Lattice constant a: theory against experiment

In2Te3 (R-3m). Calculations give 4.272 Å with PBE+D3(BJ). Measurements give 4.27 Å (tetradymite type, high-pressure phase).

trirutile-type Li2MoF6 (P42/mnm). Calculations give 4.659 Å with PBEsol. Measurements give 4.686 Å (diffraction).

CaRh2 (Fd-3m). Calculations give 7.511 Å with r2SCAN and 7.563 Å with PBE. Measurements give 7.525 Å (experimental value quoted from Wood and Compton).

Th2N2Te (I4/mmm). Calculations give 4.103 Å with r2SCAN. Measurements give 4.094 Å (U2N2Sb type, X-ray diffraction).

InTe-I. Calculations give 8.575 Å with HSE06, 8.629 Å with PBE and 8.601 Å with r2SCAN. Experiment gives 8.437 Å (TlSe type, tetragonal), 8.42 Å (TlSe type (B37)), 8.44 Å (tetragonal) and 8.444 Å.

Fe2As (P4/nmm). Calculations give 3.742 Å with PBE0, 3.51 Å with LDA and 3.808 Å with r2SCAN. Experiment gives 3.63 Å (Cu2Sb type) and 3.634 Å (Cu2Sb type).

ferroelectric LiTaO3. Calculations give 5.192 Å with PBE, 5.137 Å with PBE0 and 5.137 Å with r2SCAN. Experiment gives 5.153 Å (powder XRD) and 5.153 Å (rhombohedral).

tau-boride Hf3Ni20B6. Calculations give 10.65 Å with PBE. Measurements give 10.649 Å (Cr23C6 type (tau)).